Q: What does RPBE give for cubic perovskite PbSnO3 in Pm-3m?
A: The computed Eg (direct) is 2.682 eV.
Measurements on PbSnO3 (Fd-3m) find a band gap of 2.8 eV (powder, UV-vis diffuse reflectance).

Task: estimate the DFT (PBE) result for AlBe₃Bi₂P in P-6m2.
Answer: volume 20 A^3/atom

Task: estimate the DFT (r2SCAN) result for CoPSe₃ in R-3 (remark: doubtful: it includes the strain energy of another functional's geometry).
Answer: ΔEf -0.2 eV per atom

Q: What does rev-vdW-DF2 give for FMoP in P-6m2?
A: The volume is 15 A^3/atom.

Q: What does MACE-MPA-0 (machine-learned potential) give for AgAuInPd in R-3m (remark: without LO-TO splitting)?
A: The top zone-centre optical mode is 144 cm^-1.

Q: What does DFT (PBEsol) give for HgO₃Pb in Cmcm?
A: The ρ is 10.67 g/cm3, the mean nearest-neighbour distance is 2.202 angstrom, the lattice parameter a is 3.631 angstrom, the lattice constant b is 13.93 angstrom, the lattice constant c is 5.610 angstrom and the mean bond length between the Pb site and its 6 nearest neighbours is 2.267 angstrom.

Q: What does hybrid DFT (HSE06) give for bismuth triselenide in Pnma (at 6 GPa)?
A: The computed band gap Eg is 1.1 eV.
Experiment gives Bi2Se3 (rhombohedral alpha, R-3m) at ambient pressure a band gap of 0.35 eV.

Task: estimate the PBEsol+D3(BJ) result for Ga₃InSSe₃ in P3m1 (at 1.5 GPa).
Answer: directionally averaged hole effective mass (harmonic mean) 0.179 m_e

Q: What does DFT (PBEsol) give for Ba₂O₆TiZr in P4/mmm (-0.5% biaxial strain in the (100) plane)?
A: The energy difference ΔE with respect to the unstrained lattice is 0.894 meV atom⁻¹ and the average in-plane stress (σxx + σyy)/2 (tensile > 0) is -1.835 GPa.

Q: What does PBE+U give for Cu₂Gd₂Pb in P4/mbm?
A: The ΔEf is -0.3 eV per atom.

Task: estimate the SevenNet-0 (machine-learned potential) result for LiNi6P4 in P-6m2.
Answer: B0 174 GPa

Task: estimate the HSE06@PBE result for aluminum trichloride in C2/m.
Answer: computed band gap Eg 6.6 eV